Within r2SCAN+SOC, PtNiSi (P3m1) (+2.4% uniaxial strain along [1-100]) is found to have a volume of 13.5 Å^3/atom.

TaZnGaMg (I-4m2) was studied in HSE06, where its volume equals 16.5 Å^3/atom.

Within PET-MAD-S 1.6+D3(BJ) (machine-learned potential), trigonal Se (P3121) (+2% uniaxial strain along [0001]) is found to have a volume of 27.5 Å^3/atom. When unstrained Se (P3121) is measured, the volume is 27.26 Å³/atom (diffraction).

ZnInGaSnN₄ (Pm) was studied in PBEsol, where its volume equals 13.4 Å^3/atom.

Within PBEsol, V₃Mo₂Rh (P4/mmm) is found to have a volume of 13.8 Å^3/atom.

ordered Zn₀.₅Cd₀.₅CN₂ (R3̄m) (2 + 2 superlattice) was studied in r²SCAN, where its volume equals 11.9 Å^3/atom.

Within HSE06, A15 V3Sn (Pm-3n) (-0.5% uniaxial strain along [110]) is found to have a volume of 14.8 Å^3/atom. In experiments on unstrained V3Sn (Pm-3n), the volume is 15.23 Å³/atom (diffraction).

Within HSE06, Fe₃NiCo₂ (Cmmm) (remark: doubtful: the cell isn't fully relaxed) is found to have a volume of 11.9 Å^3/atom.

Zr₃In₃Al₂ (P6̄2m) was studied in SevenNet-l3i5 (machine-learned potential) (remark: doubtful: it relaxed to a cell whose proportions differ from the given one's by over 8%), where its volume equals 21.1 Å^3/atom.

Within rSCAN, MoAs (molybdenum monoarsenide) (P6̄m2) (-3% uniaxial strain along [0001]) is found to have a volume of 16.0 Å^3/atom.

Zr8AgAuGa2 (P422) was studied in SG4, where its volume equals 20.2 Å^3/atom.

RbScCdBr₆ (P312) was studied in PBEsol, where its volume equals 35.5 Å^3/atom.

Within SevenNet-l3i5+D3(BJ) (machine-learned potential), Na2AgCl3 (Immm) is found to have a volume of 21.5 Å^3/atom.

Within r²SCAN, Rh₂In₃ (P3̄m1) (-0.8% uniaxial strain along [0001]) is found to have a volume of 19.1 Å^3/atom.

MgHgO2 (C2/c) was studied in r²SCAN, where its volume equals 13.1 Å^3/atom.

Within r²SCAN, Rb₂ZnO₂ (I4/mmm) is found to have a volume of 23.1 Å^3/atom. Measurements on Rb2ZnO2 (P21/c) find a volume of 21.15 Å³/atom (diffraction).